1. bismuth tellurochloride [P6_3mc, hexagonal]: DFT-LDA ΔHf -0.65 eV atom⁻¹; vs experimental value: formation enthalpy -165.2 kJ/mol (298 K, from decomposition vapour pressure data)
2. NiSO4·H2O [C2/c]: PBEsol, at 300 K with vibrations, on the crystal relaxed again in that average volume per atom 9.5 Å^3/atom; vs experimental value: volume 9.50 Å³/atom (diffraction)
3. wurtzite beryllium oxide [P6_3mc, hexagonal]: revTPSS average volume per atom 7.0 Å^3/atom; vs experimental value: volume 6.90 Å³/atom (diffraction)
4. cubic barium titanate [Pm-3m, cubic]: r2SCAN+D3 elastic stiffness constant C33 326 GPa, elastic stiffness constant C44 135 GPa, elastic stiffness constant C66 135 GPa; vs experimental value: C44 108 GPa (cubic, single crystal, paraelectric phase)
5. chernovite-(Y) (yttrium arsenate): r2SCAN+rVV10 unit cell dimension a 7.040 Å, c 6.289 Å; vs experimental value: a = 7.039, c = 6.272 Å (chernovite, single crystal)
6. rhenium tetraboride [P6_3/mmc, hexagonal]: HSE06+D3 elastic stiffness constant C33 1147 GPa, elastic stiffness constant C44 222 GPa, elastic stiffness constant C66 258 GPa
7. wurtzite zinc sulfide [P6_3mc, hexagonal], geometry optimized with r2SCAN: HLE17 theoretical VBM–CBM gap 3.30 eV; vs experimental value: band gap 3.91 eV (2H, 2 K, gap at Gamma)
8. hexagonal dinickel phosphide: optB88-vdW magnetic moment per atom 0.00 μB/atom
9. olivine cadmium orthogermanate: r2SCAN+rVV10 theoretical min. direct gap 1.72 eV
10. galenobismutite (PbBi2S4): BLYP (remark: it relaxed far from the starting structure) ΔHf -0.41 eV atom⁻¹
11. rock-salt cobalt(II) oxide: vdW-DF-cx Co spin moment 2.29 μ_B; vs experimental value: ordered moment 3.8 μB (NaCl type, for Co, extrapolated to 0 K)
12. zinc-blende cadmium selenide: vdW-DF2 aggregate shear modulus 12.6 GPa, E (polycrystalline average) 34.1 GPa, ν (polycrystalline) 0.349, elastic stiffness constant C11 47.4 GPa, elastic stiffness constant C12 32.9 GPa, elastic stiffness constant C13 32.9 GPa; vs experimental value: CdSe (F-43m): Young's modulus 53 GPa (film, on GaSb (211)B substrate, nanoindentation); CdSe (P63mc): shear modulus 15.3 GPa, Poisson's ratio 0.37
13. SrMg3SiN4 [I4_1/a, tetragonal]: DFT (PBEsol) average volume per atom 12.5 Å^3/atom; vs experimental value: volume 12.40 Å³/atom (293 K, diffraction)
14. BaGd2ZnO5 [Pnma, orthorhombic]: PBE+D3 (remark: of the electrons alone, at long wavelengths) refractive index (RI) 2.20, birefringence δ 0.0334
15. AsI3 [R-3]: DFT-LDA (remark: it relaxed far from the starting structure) ΔHf -0.19 eV atom⁻¹; vs experimental value: formation enthalpy -58.2 kJ/mol (D0_5, trigonal, 298 K)
16. Sm-211 (BaSm2CuO5): DFT (PBE) unit cell dimension a 12.444 Å, unit-cell parameter b 5.793 Å, c 7.396 Å; vs experimental value: a = 12.405, b = 5.744, c = 7.283 Å (diffraction, on the paper's own axes)
17. Ba3Ta2Se9 [P2_1/c, monoclinic]: AM05 ΔHf -1.27 eV atom⁻¹
18. lutetium oxide [Ia-3, cubic]: r2SCAN+D3 unit cell dimension a 10.332 Å; vs experimental value: a = 10.396 Å (bixbyite)
19. hexagonal sodium antimonide [P6_3/mmc, hexagonal]: r2SCAN+D4 theoretical min. direct gap 1.00 eV; vs experimental value: band gap 1.1 eV (α)
20. α-beryllium hydride [Ibam, orthorhombic]: r2SCAN0, Reuss's bound, as under hydrostatic pressure K0 26 GPa
21. GdAgGe [P-62m, hexagonal]: r2SCAN+D3 unit cell dimension a 7.138 Å, c 4.217 Å; vs experimental value: a = 7.154, c = 4.237 Å (single crystal, single-crystal X-ray diffraction)
22. spinel tin nitride: vdW-DF3-opt2 K0 167 GPa; vs experimental value: bulk modulus 149 GPa (γ, spinel, equation of state)
23. cesium antimony bromide [P-3m1, trigonal]: RPBE average volume per atom 46.5 Å^3/atom; vs experimental value: volume 37.80 Å³/atom (diffraction)
24. WOF4 [P-1]: r2SCAN meta-GGA unit cell dimension a 5.097 Å, unit-cell parameter b 8.673 Å, c 8.701 Å, lattice angle α 112.23 deg, lattice parameter β 93.54 deg, lattice angle γ 93.78 deg
25. aluminum iodide [P2_1/c, monoclinic]: HSE06+D3 unit cell dimension a 9.423 Å, unit-cell parameter b 5.902 Å, c 11.709 Å, lattice parameter β 107.95 deg
26. SrHI3O9 [P21/c]: r2SCAN+rVV10, corrected for spin-orbit coupling ΔHf -0.96 eV atom⁻¹
27. potassium metasilicate [P2_1/c, monoclinic]: r2SCAN0 average volume per atom 16.5 Å^3/atom; vs experimental value: volume 16.80 Å³/atom (diffraction)
28. rutile MgF2 [P42/mnm]: revPBE total (electronic + ionic) dielectric constant 5.9; vs experimental value: static permittivity 5.5
29. orthorhombic osmium diboride: HSEsol aggregate shear modulus 188 GPa, E (polycrystalline average) 479 GPa, ν (polycrystalline) 0.272, elastic stiffness constant C11 626 GPa, elastic stiffness constant C12 193 GPa, elastic stiffness constant C13 135 GPa; vs experimental value: Young's modulus 410 GPa
30. ulexite (NaCaB5O6(OH)6·5H2O): r2SCAN+rVV10 ΔHf -1.76 eV atom⁻¹
31. BaFe12O19 [P63/mmc], on the r2SCAN+U structure: r2SCAN with its own U and V theoretical VBM–CBM gap 3.00 eV
32. CaZn2 [Imma, orthorhombic]: revPBE unit cell dimension a 4.636 Å, unit-cell parameter b 7.455 Å, c 7.681 Å; vs experimental value: a = 4.591, b = 7.337, c = 7.667 Å (on the paper's own axes)